DFT results

HSE06 hybrid DFT predicts that Rb2Pb2PAs (space group P3m1) has a calculated energy band gap of 0.8 eV.
DFT (PBEsol) predicts that Ag$_2$KPS$_4$ (space group I$\bar{4}$2m, #121) has a calculated energy band gap of 1.2 eV. Experimentally, Ag2KPS4 (I-42m) has a band gap of 2.92 eV (powder, optical absorption edge).
GAM predicts that kesterite copper zinc tin selenide has a calculated energy band gap of 0.0 eV. Experiment gives Cu2ZnSnSe4 (I-4) a band gap of 1.04 eV.
HSE06 hybrid DFT gives Ta$_5$Mn$_4$Fe intermetallic (space group P4/mmm, #123) a calculated energy band gap of 0.0 eV.
rVV10 predicts that WSnSSe$_3$ (space group Pm, #6) has a calculated energy band gap of 0.0 eV.
DFT (PBEsol) predicts that iron cobalt nickel germanide (Fe$_2$CoNiGe$_8$) (space group Immm, #71) has a calculated energy band gap of 0.0 eV.
HSE06 hybrid DFT predicts that TmMn2Ge2 (space group I4/mmm) (-3% biaxial strain in the (110) plane) has a calculated energy band gap of 0.0 eV.
PBEsol+DMFT gives manganese osmium silicide (MnOsSi$_2$) (space group P2$_1$, #4) a calculated energy band gap of 0.0 eV.
DFT (PBEsol) predicts that columbium (Nb) (space group Pm$\bar{3}$n, #223) has a calculated energy band gap of 0.0 eV. Experiment gives Nb (phase not stated) a band gap of 0 eV (a metal, no gap).
HSE06 hybrid DFT predicts that Ag2ZnSiSSe3 (space group Cm) (on the lattice of Ag2CdSiSSe3) has a calculated energy band gap of 1.4 eV.
r2SCAN meta-GGA gives scandium tin sulfide (Sc$_2$SnS$_4$) (space group Cmcm, #63) a calculated energy band gap of 0.8 eV.
DFT (PBEsol) gives Ti$_2$Mo$_5$Co intermetallic (space group Pmmm, #47) (+1% [100] uniaxial strain) a calculated energy band gap of 0.0 eV.